Computed values

hafnium tantalum niobium carbide HfTaNbC3 in No. 44, neutral C vacancy (site 3 of 3), relative to the pure elements, supercell of 30 atoms by LDA (remark: doubtful: it includes the strain energy of another functional's geometry) => defect formation energy 0.81 eV
As2S2Sb2SeTe3 in No. 2 by PET-OMat-S+D3(BJ) (machine-learned potential) => volume 26.4 Å³/atom
aluminum antimonide AlSb, thin (110)-oriented layer, thickness ≈ 8 Å, Bi substituted for the outermost Sb by revPBE => work function 4.36 eV
SnSiO4 in P-421m, neutral O vacancy (3-fold site), 24-atom cell by HSEsol => calculated widest gap near the Fermi level 3.026 eV, calculated gap between filled and empty levels 3.026 eV
Pt-Al compound PtAl2, thin (110)-oriented layer, thickness ≈ 8 Å, Ni substituted for the outermost Al by PBEsol => work function 5.03 eV
(0001)-oriented B6P surface in No. 166, 7.9 Å slab by PBE => surface energy 2.80 J/m2
Ti-W compound TiW4 in No. 12 by PBE (remark: doubtful: it includes the strain energy of another functional's geometry) => energy of formation -0.05 eV/atom
Fe-Co compound FeCo2 in No. 187, (11-20) slab, 7.3 Å slab by r²SCAN (remark: doubtful: it includes the strain energy of another functional's geometry) => surface energy 1.76 J/m2
orthorhombic GeS in Pnma, sheet, 1 layer by rev-vdW-DF2 => ionization energy 5.11 eV; vs expt.: GeS (orthorhombic (GeS-type, Pnma)): ionisation energy 5.7 eV (photoemission)
(100)-oriented Mg2N4SiSn surface in No. 82, 7.1 Å slab by PBE => mean distance to the nearest neighbour 1.862 Å, distance between the film's outermost nuclei 6.420 Å, shortest distance between two atoms 1.716 Å
Mn-Fe compound Mn2Fe3 in No. 69 by PET-OMat-S (machine-learned potential) => energy of formation 0.06 eV/atom
galena (PbS) in No. 225 by rVV10+SOC => volume 27.3 Å³/atom; vs expt.: volume 25.98 Å³/atom (200 K, diffraction)